Computed values

## SnPtLa (space group P6̄m2, #187), -1.2% biaxial strain in the (11-20) plane
HSE06 results
calculated Eg: 0.00 eV

## NbLiF₆ (space group Fm3̄m, #225)
vdW-DF-cx results
calculated Eg: 5.41 eV

## CuScSi (space group P6̄2m, #189), on the lattice of ScRuSi
MS1 results
calculated Eg: 0.00 eV

## CdSrOSe (space group P6₃mc, #186)
MS1 results
calculated Eg: 1.89 eV

## Fr2BaCl4 (space group I4/mmm)
PBE0 results
calculated Eg: 6.33 eV

## Al2TeSe (space group R3m), on the lattice of Ga2TeSe
HSEsol results
calculated Eg: 1.41 eV

## Rb3NaAuICl2 (space group Pm), +1.5% shear strain between [100] and [010]
HSE06 results
calculated Eg: 3.52 eV

## Pt₂Ti₂Sr (space group I4/mmm, #139), on the lattice of SrZr2Pt2
HSE12s results
calculated Eg: 0.00 eV

## wurtzite GaP, -1.5% biaxial strain in the (11-20) plane
PBEsol results
calculated Eg: 1.05 eV
lab value: GaP (P63mc): band gap 2.19 eV (nanostructure, film, 10 K, photoluminescence excitation)

## SnAg₂MgSe₄ (space group I4̄2m, #121)
LAK results
calculated Eg: 0.77 eV

## spinel Mg₂SiO₄
M06-SX results
calculated Eg: 7.69 eV
lab value: Mg2SiO4 (forsterite, Pnma): band gap 8.8 eV (298 K, approximate value)

## Ca6ZrSe8 (space group Fm-3m)
DD-r2SCANH results
calculated Eg: 3.16 eV

## GaIrTiZn (space group F4̄3m, #216), on the lattice of MgTiIrGa
HSE03 results
calculated Eg: 0.50 eV

## NbSi2 (space group Cmcm), +2.4% biaxial strain in the (001) plane
HSE06 results
calculated Eg: 0.00 eV
lab value: unstrained NbSi2 (phase not stated): band gap 0 eV (metallic, no gap)

## InAlB2P4 (space group Pmm2), at 2.5 GPa
HSE06 results
calculated Eg: 0.98 eV

## Mg₂OS (space group Pmmn, #59), +1.6% biaxial strain in the (001) plane
LDA results
calculated Eg: 2.93 eV

## InAlN2 (space group I-42d), -1.5% uniaxial strain along [001]
HSE06 results
calculated Eg: 2.53 eV
lab value: Al0.5In0.5N (alloy, wurtzite, P63mc): optical gap 2.56 eV (film, sputtered on sapphire, degenerate n-type 10^20-10^21 cm-3, Burstein-Moss shifted)

## YNi4Ga (space group Cmmm), on the lattice of YNi4Si
HSE06 results
calculated Eg: 0.00 eV

## Ti2MoS5Se (space group P3m1)
LDA results
calculated Eg: 0.00 eV

## AlInP₂ (space group P3m1, #156)
WC results
calculated Eg: 1.36 eV
lab value: Al0.5In0.5P (alloy, F-43m): smallest direct gap 2.69 eV (film, 5 K)

## MoP (space group P-6m2), +1.6% uniaxial strain along [1-100]
r2SCAN results
calculated Eg: 0.00 eV
lab value: unstrained MoP (P-6m2): band gap 0 eV (a metal, no gap)

## Sr₂GeTe₂F₂ (space group P4̄m2, #115)
LC-ωPBE results
calculated Eg: 5.42 eV

## Ti₃GeO₈ (space group C222, #21)
HLE17 results
calculated Eg: 2.34 eV

## rutile GeO₂, +5.4% shear strain between [001] and [100]
LDA results
calculated Eg: 1.72 eV
lab value: unstrained GeO2 (rutile, P42/mnm): band gap 4.68 eV (10 K, optical absorption)

## Pd₂Ti₂GeSi (space group R3m, #160)
HSE06 results
calculated Eg: 1.04 eV

## Zn₂Hg₄S₃Se₃ (space group P3m1, #156), -2.25% biaxial strain in the (0001) plane, other dimensions held
revPBE0 results
calculated Eg: 1.12 eV

## PbZr (space group Cmcm, #63)
OFR2 results
calculated Eg: 0.00 eV

## Mo₂TiB₄ (space group Immm, #71)
rMS-RPBEl results
calculated Eg: 0.00 eV

## Zn₂Cu₃V (space group P4/mmm, #123)
HISS results
calculated Eg: 0.00 eV

## Al₂Ag₂STeSe₂ (space group C2, #5), +1% biaxial strain in the (001) plane
B1WC results
calculated Eg: 2.17 eV

## PdMn₂Ti₃ (space group P4/mmm, #123), on the lattice of Hf3Mn2Pd
HSE06 results
calculated Eg: 0.00 eV

## CoPdO₂ delafossite, +2.4% biaxial strain in the (0001) plane, other dimensions held
HSE06 results
calculated Eg: 0.00 eV
lab value: unstrained CoPdO2 (R-3m): band gap 0 eV (a metal, no gap)